Simulation summary

| crystal | symmetry | system | lab value | method | remark | result |
|---|---|---|---|---|---|---|
| ZrMnAs | Pnma | - | - | DFT-PBE | - | highest spin moment of any atom 2.250 Bohr magnetons |
| fluorite-type SrCl₂ | - | - | static permittivity = 9.2 (fluorite, 298 K) | DFT-PBE | - | static dielectric constant ε0 9 |
| Pb₄Te₃Se | Pm-3m | - | - | DFT-PBEsol | - | softest optical mode frequency at q = 0 (negative if unstable) -41.13 cm-1 |
| YSc₂N₃ | I4/mmm | - | - | PET-OMat-S (machine-learned potential) | - | formation energy -1.8 eV atom⁻¹ |
| Au₅HCl₄ | I4/mmm | P = 1.5 GPa | - | B3LYP | - | computed direct band gap 1.260 eV |
| HfGeTi₂S₈ | Pmm2 | - | - | DFT-PBE | doubtful: it includes the strain energy of another functional's geometry | formation energy -1.0 eV atom⁻¹ |
| SnSiO₄ | Cmmm | using the TiSiO₄ cell parameters | - | DFT-PBE | without LO-TO splitting | highest phonon wavenumber at q = 0 (without LO–TO splitting) 906 cm-1 |
| Mn₂PdPtNi₄ | Pmm2 | - | - | DFT (LDA) | - | net spin moment 1.1 μB per atom |
| K₃W₂OBr₁₀ | I4/mmm | - | - | DFT-PBE | - | volume 33 A^3/atom |
| AgP2BiSe6 | - | sheet, +3% biaxial strain in its plane | - | revPBE+D3(BJ) | - | computed band-gap energy 1.3 eV |
| Zn₂HfSnO₆ | R3 | under uniaxial strain of +0.5% in the [11-20] direction | - | SevenNet-l3i5+D3(BJ) (machine-learned potential) | - | volume 12 A^3/atom |
| monoclinic Ga₂O₃ | - | uniaxially strained by +3% along [010], zero transverse strain | unstrained Ga2O3 (β, C2/m): smallest direct gap = 4.9 eV (ARPES) | HSE06@PBE | - | computed direct band gap 3.359 eV |
| YInN₂ | P4/nmm | - | - | PET-MAD-S 1.6+D3(BJ) (machine-learned potential) | - | volume 14 A^3/atom |
| CuAlO2 | Pna21 | - | - | WC | doubtful: it includes the strain energy of another functional's geometry | formation energy -1.9 eV atom⁻¹ |
| Ga₂PN | P-4m2 | - | - | DFT-PBE | - | shear modulus (VRH average) 64.94 GPa; E_Hill 161.9 GPa; C11 206.3 GPa; C12 39.19 GPa; C13 76.18 GPa; C33 161.3 GPa |
| CuAu-ordered AgInSe2 | P-4m2 | - | - | DFT-r2SCAN | - | softest optical mode frequency at q = 0 (negative if unstable) 31.58 cm-1 |
| Cs₃CoBr₅ | I4/mcm | - | volume = 37.39 Å³/atom (diffraction) | DFT (LDA) | - | volume 35 A^3/atom |
| FeCo4 | I4/mmm | - | - | LAK | - | DOS within ~0.2 eV of EF 0.607 states/eV per atom; spin polarization P close to the Fermi level -62.38 %; highest spin moment of any atom 2.830 Bohr magnetons |
| Li₂TiWF₁₂ | R-3m | biaxially strained by -3% in the (0001) plane | - | PBE+D3(BJ) | - | E_strain 6.605 meV per atom; average in-plane normal stress (+ tensile, − compressive) -1.800 GPa |
| AgCrP₂Se₆ | C2 | - | - | r2SCAN+rVV10 | - | computed band-gap energy 0.8 eV |
| cubic perovskite BaZrO₃ | - | (110) biaxial strain, ε∥ = +2.4%, ε⊥ = 0 | unstrained BaZrO3 (cubic perovskite, Pm-3m): smallest direct gap = 4.89 eV (UV-visible transmittance) | HSE06@PBE | - | computed direct band gap 5.031 eV |
| LiCoF₄ | P2₁/c | under uniaxial strain of -2% in the [010] direction | LiCoF4 (P21/c): a = 5.435, b = 4.653, c = 5.539 Å (170 K, neutron powder diffraction, on the paper's own axes) | DFT-PBE | - | unit-cell edge length a 5.557 Å; b-axis length 4.641 Å; length of lattice vector c 5.706 Å; density ρ 3.541 g/cm³; average nearest-neighbor distance 1.924 Å; shortest F–X distance (X in the first shell) 1.840 Å |
| LiBi₅V₄O₁₈ | Cm | - | - | PBE+U | - | unit-cell edge length a 5.532 Å; b-axis length 23.86 Å; length of lattice vector c 5.563 Å; interaxial angle β in the conventional cell 94.90 ° |
| TaZrSe₂ | P-6m2 | - | - | DFT-PBE | - | DOS within ~0.2 eV of EF 1.012 states/eV per atom; mean Fermi velocity ⟨vF⟩ 2.483 10⁵ m/s |